{"formula": "V₂NbMoO₈", "sg": "Cmmm", "xc": "PET-OMat-S (machine-learned potential)", "remark": "doubtful: it relaxed to a cell whose proportions differ from the given one's by over 8%; without LO-TO splitting", "top optical phonon [cm⁻¹]": 719}
{"formula": "ordered Hf₀.₂₅Zr₀.₇₅S₂", "sg": "P4̄m2", "xc": "PBE", "remark": "without LO-TO splitting", "top optical phonon [cm⁻¹]": 365}
{"formula": "β-Ti3Au", "sg": "Pm-3n", "xc": "vdW-DF-C09", "remark": "without LO-TO splitting", "top optical phonon [cm⁻¹]": 311}
{"formula": "AlNbO₄ (aluminum orthoniobate)", "sg": "Pnc2", "xc": "r2SCAN", "remark": "without LO-TO splitting", "top optical phonon [cm⁻¹]": 883}
{"formula": "Fe6Co5Ni", "sg": "Pmmm", "xc": "MACE-MPA-0 (machine-learned potential)", "remark": "without LO-TO splitting", "top optical phonon [cm⁻¹]": 265}
{"formula": "ordered Ga₀.₂₅Al₀.₇₅N", "sg": "P3m1", "case": "-1% biaxial strain in the (0001) plane", "xc": "PBEsol", "remark": "without LO-TO splitting", "top optical phonon [cm⁻¹]": 817}
{"formula": "1T-rhodium ditelluride", "case": "+2.4% biaxial strain in the (0001) plane", "xc": "PBEsol", "remark": "without LO-TO splitting", "top optical phonon [cm⁻¹]": 192}
{"formula": "PbSe (lead monoselenide)", "sg": "Cmcm", "case": "+1.2% uniaxial strain along [100]", "xc": "rev-vdW-DF2", "remark": "without LO-TO splitting", "top optical phonon [cm⁻¹]": 136}
{"formula": "LaTiAl₄", "sg": "P6/mmm", "case": "+1.5% uniaxial strain along [11-20]", "xc": "PBEsol", "remark": "without LO-TO splitting", "top optical phonon [cm⁻¹]": 370}
{"formula": "wurtzite Si₀.₅Ge₀.₅", "sg": "P6₃mc", "case": "+3% biaxial strain in the (0001) plane, other dimensions held", "xc": "LDA", "remark": "without LO-TO splitting", "top optical phonon [cm⁻¹]": 389, "observed": "Si0.5Ge0.5 (diamond-type random alloy, Fd-3m): highest zone-centre phonon 490 cm⁻¹ (film, 300 K, Raman scattering)"}
{"formula": "ordered Cd₀.₅Zn₀.₅O", "sg": "P4̄m2", "case": "+3% shear strain between [110] and [001]", "xc": "WC", "remark": "without LO-TO splitting", "top optical phonon [cm⁻¹]": 508}
{"formula": "ZrSnTe", "sg": "P4/nmm", "xc": "PBE", "remark": "without LO-TO splitting", "top optical phonon [cm⁻¹]": 205}